Calculated properties

compound & space group & theory & bandgap (r2SCAN, SOC included) [eV] & expt. \\
\hline
LiBi(CO$_{3}$)$_{2}$ & R$\bar{3}$, rhombohedral & r²SCAN with spin–orbit coupling & 3.42 & - \\
beta-Ti(H$_{2}$PO$_{4}$)(PO$_{4}$) & - & r²SCAN with spin–orbit coupling & 3.31 & - \\
K3HF2 & Immm & r²SCAN with spin–orbit coupling & 4.64 & - \\
InGaS$_{3}$ & P6$_{1}$, hexagonal & r²SCAN with spin–orbit coupling & 2.62 & band gap 2.73 eV (imaging spectroscopic ellipsometry) \\
P$_{5}$N$_{5}$Br$_{10}$ & P$\bar{1}$, triclinic & r²SCAN with spin–orbit coupling & 3.71 & - \\
C$_{24}$H$_{20}$BRb & I$\bar{4}$2m, tetragonal & r²SCAN with spin–orbit coupling & 4.01 & - \\
In2WO4 & P-3m1 & r²SCAN with spin–orbit coupling & 2.25 & - \\
Ag$_{2}$(NH$_{3}$)(N$_{5}$)$_{2}$ & P2$_{1}$/c, monoclinic & r²SCAN with spin–orbit coupling & 3.38 & - \\
Y$_{5}$AgSe$_{8}$ & F$\bar{4}$3m, cubic & r²SCAN with spin–orbit coupling & 1.94 & - \\
LiScGa2Cl6 & P21/c & r²SCAN with spin–orbit coupling & 3.18 & - \\
NaCu2TaSe4 & P-42m & r²SCAN with spin–orbit coupling & 1.75 & - \\
BaCuCl$_{3}$ & P2$_{1}$/c, monoclinic & r²SCAN with spin–orbit coupling & 3.09 & - \\
(ClF$_{2}$)(BF$_{4}$) & P2$_{1}$/c, monoclinic & r²SCAN with spin–orbit coupling & 4.02 & - \\
NaMg2IO6 & Pnnm & r²SCAN with spin–orbit coupling & 3.32 & - \\
RaWN$_{3}$ & C2/m, monoclinic & r²SCAN with spin–orbit coupling & 1.44 & - \\
Hf$_{3}$O$_{3}$N$_{2}$ & Cmc2$_{1}$, orthorhombic & r²SCAN with spin–orbit coupling & 3.71 & - \\
Ca$_{3}$PBr$_{3}$ & I4$_{1}$32, cubic & r²SCAN with spin–orbit coupling & 2.35 & - \\
TlAgCeBr6 & P-31c & r²SCAN with spin–orbit coupling & 0.42 & - \\
Li$_{2}$CdO$_{2}$ & P$\bar{3}$m1, trigonal & r²SCAN with spin–orbit coupling & 2.66 & - \\
Cs$_{2}$PbV$_{2}$O$_{7}$ & R$\bar{3}$m, rhombohedral & r²SCAN with spin–orbit coupling & 3.38 & - \\
K2HgZn2Se4 & C2/m & r²SCAN with spin–orbit coupling & 1.10 & - \\
K$_{3}$LuSi$_{2}$O$_{7}$ & P6$_{3}$/mmc, hexagonal & r²SCAN with spin–orbit coupling & 4.19 & - \\
ZnIn$_{2}$O$_{4}$ & Pnma, orthorhombic & r²SCAN with spin–orbit coupling & 1.23 & - \\
Rb$_{2}$USi$_{4}$O$_{12}$ & P$\bar{1}$, triclinic & r²SCAN with spin–orbit coupling & 2.58 & - \\
YHSe & P-6m2 & r²SCAN with spin–orbit coupling & 2.06 & - \\
Ga$_{2}$SeS$_{2}$ & I4$_{1}$md, tetragonal & r²SCAN with spin–orbit coupling & 2.87 & - \\
K$_{2}$MoI$_{4}$O$_{14}$ & C2/c, monoclinic & r²SCAN with spin–orbit coupling & 3.42 & - \\
RbCoCr$_{2}$O$_{8}$ & P$\bar{1}$, triclinic & r²SCAN with spin–orbit coupling & 1.26 & - \\
ZnGaON & Pca2$_{1}$, orthorhombic & r²SCAN with spin–orbit coupling & 1.72 & - \\
Ca10V6O25 & P-3 & r²SCAN with spin–orbit coupling & 2.82 & - \\
tetragonal SrTiO$_{3}$ & - & r²SCAN with spin–orbit coupling & 2.29 & band gap 3.26 eV (perovskite, single crystal, 3 K, optical absorption) \\
CsYAs$_{2}$S$_{7}$ & C2, monoclinic & r²SCAN with spin–orbit coupling & 1.91 & - \\